* ordered Ga$_{0.75}$Al$_{0.25}$Te$_{0.25}$Se$_{0.75}$ in P3m1, external pressure of 1 GPa: HSE06+D3 (remark: doubtful) electron effective mass m* 0.43 m₀
* YSc$_2$Al$_2$N$_5$ in R3m: SevenNet-0 (machine-learned potential) compression modulus 226 GPa
* SrS$_3$ in Aea2: HSE theoretical bandgap 2.2 eV
* RbGeCl3 in Cmcm: GGA-PBEsol electron effective mass m* 0.65 m₀
* AgCuS$_6$ in C2/m: rev-vdW-DF2 average volume per atom 21 Å³ per atom
* Ag4Cd2SnGeS8 in Pm: SCAN directional harmonic mean hole mass ⟨1/m$_h$*⟩⁻¹ 0.427 m₀
* TaW$_2$Cu in Fm-3m: PET-MAD-S 1.6 (machine-learned potential) lowest optical-branch frequency at the BZ center (negative for an imaginary mode) 92.23 cm⁻¹
* LaIrRhPt3 in Imma: SevenNet-l3i5 (machine-learned potential) Hill shear modulus 66.11 GPa, E$_{VRH}$ 177.3 GPa, polycrystalline Poisson's ratio ν (Hill average) 0.341, polycrystalline P-wave velocity 4.258 km s⁻¹, aggregate shear-wave velocity V$_S$ 2.092 km s⁻¹, Debye temperature (elastic) 263.6 K
* ordered In$_{0.5}$Ga$_{0.5}$Bi in P-4m2: r²SCAN theoretical bandgap 0.0 eV
* Ca$_3$Sc$_2$HfO$_9$ in P-3m1: GGA-PBEsol heat of formation -3.0 eV per atom
* C$_8$H$_{22}$N$_2$O$_{20}$ in P-1, external pressure of 1.5 GPa: DSH (remark: doubtful: the cell's symmetry or starting geometry may have kept it from a lower structure) theoretical bandgap 7.5 eV [experimental value: C8H22N2O20 (P-1) at ambient pressure: optical gap 4.01 eV]
* Pd$_6$NiAu in P4/mmm, AFM, alternating (001) planes: r²SCAN (remark: doubtful) total magnetic moment per atom 0.0 μB/atom
* Ir4Al5 in P-1: MACE-MPA-0 (machine-learned potential) Hill shear modulus 60.86 GPa, E$_{VRH}$ 163.7 GPa, polycrystalline Poisson's ratio ν (Hill average) 0.345, polycrystalline P-wave velocity 4.683 km s⁻¹, aggregate shear-wave velocity V$_S$ 2.279 km s⁻¹, Debye temperature (elastic) 314.6 K
* Y$_4$PdNi$_2$Zn in R-3m: MACE-MPA-0 (machine-learned potential) heat of formation -0.5 eV per atom
* TaNb2Co2Al7 in Cm: WC DOS near E$_F$ (about ±0.4 eV) 0.666 states/eV per atom
* ZrSc2Ti3Sn3 in Amm2: r2SCAN+SOC average volume per atom 21 Å³ per atom